First-principles data

Task: estimate the TPSS result for VTi2HfO8 (space group #8).
Answer: net magnetization 0.1 μ_B/atom

Q: What does DFT-PBEsol give for D03 triiron silicide(110) surface (slab thickness = 3.9 Å)?
A: The net magnetization is 1.6 μ_B/atom.

Task: estimate the DFT-PBE result for Cu3Mn2(100) surface (space group #12) (slab thickness = 3.7 Å).
Answer: net magnetization 1.7 μ_B/atom

Task: estimate the r2SCAN+rVV10 result for TaFe3 (space group Fm-3m).
Answer: net magnetization 1.4 μ_B/atom

Q: What does DFT (LDA) give for Sb2ScFeO6 (space group #160) (remark: not the ground state)?
A: The net magnetization is 0.5 μ_B/atom.

Q: What does DFT (LDA) give for FeMnCl4 (space group #12)?
A: The net magnetization is 1.5 μ_B/atom.

Task: estimate the DFT-PBEsol result for Ni2Fe3 (space group #166).
Answer: net magnetization 1.8 μ_B/atom
Experiment gives Fe0.6Ni0.4 (alloy, Fm-3m) a saturation moment per atom of 1.78 μB (magnetisation).

Task: estimate the DFT (LDA) result for Ni3CoB2(110) surface (space group #42) (slab thickness = 7.3 Å).
Answer: net magnetization 0.1 μ_B/atom

Task: estimate the DFT-PBE result for a 2D slab of VRhSn2Te6.
Answer: net magnetization 0.2 μ_B/atom

Task: estimate the PBE+rVV10L result for V2TiHfO8 (space group #8).
Answer: net magnetization 0.2 μ_B/atom

Task: estimate the DFT-PBEsol result for the (001) facet of Ni (nickel) (space group #225) (slab thickness = 8.7 Å) (remark: doubtful).
Answer: net magnetization 0.7 μ_B/atom

Q: What does DFT-PBE give for K2NiF4-type MnSr2O4(001) surface (slab thickness = 6.3 Å) (remark: not the ground state)?
A: The net magnetization is 0.4 μ_B/atom.